First-principles data

AgCuS [Cmcm] | r2SCAN | density 6.14 g/cm³ | energy above competing phases 17 meV/atom | cohesive energy 3.42 eV/atom [experimental value: density 6.26 g/cm³ (stromeyerite, from X-ray cell)]
mercury(II) orthoborate [R-3c, No. 167] | DD-r2SCANH with spin-orbit coupling | calculated band gap 5.12 eV
ZrGaS3 [P3m1, No. 156], temperature: 300 | Boltzmann equation in r2SCAN+rVV10 | mean lattice thermal conductivity at 300 K by the Boltzmann equation in r2SCAN 13.94 W/(m K) | lattice thermal conductivity in its worst direction at 300 K by the Boltzmann equation in r2SCAN 0.89 W/(m K) | ratio of the lattice thermal conductivity in r2SCAN with dispersion forces at 300 K in the best direction to that in the worst 22.9 | mean width of the phonons, as a share of their frequency, in r2SCAN with dispersion forces at 300 K 2.7 % | share of the lattice thermal conductivity that is tunnelling between modes at 300 K by the Boltzmann equation in r2SCAN 1 %
Ag2ZnSnS4 [I-42m] | r2SCAN+rVV10 | mean electron effective mass 0.16 electron masses
PbP2F12 [P-4m2, No. 115] | r2SCAN+rVV10 | volume 14.0 Å³ per atom
caesium tetrafluorobromate [Immm, No. 71] | r2SCAN+rVV10 | formation energy -1.80 eV per atom
Nb4CaK2O8 [P21/m, No. 11], temperature: 300 | Boltzmann equation in PET-MAD, on a structure that the potential relaxed and DFT didn't | mean lattice thermal conductivity at 300 K by the Boltzmann equation in a learned potential 17.73 W/(m K) | lattice thermal conductivity in its best direction at 300 K by the Boltzmann equation in a learned potential 24.48 W/(m K) | lattice thermal conductivity in its worst direction at 300 K by the Boltzmann equation in a learned potential 7.88 W/(m K) | ratio of the best direction's lattice thermal conductivity to the worst's at 300 K by the Boltzmann equation in a learned potential 3.11 | mean lattice thermal conductivity with one isotope of each element at 300 K by the Boltzmann equation in a learned potential 18.06 W/(m K) | mean width of the phonons, as a share of their frequency, at 300 K by the Boltzmann equation in a learned potential 0.6 %
indium(I) bromide [I41/amd, No. 141] | HSE06 | calculated band gap 1.35 eV [experimental value: InBr (Cmcm): band gap 2.13 eV (an indirect exciton gap, at 2 K, by wavelength-modulated absorption, on a single crystal)]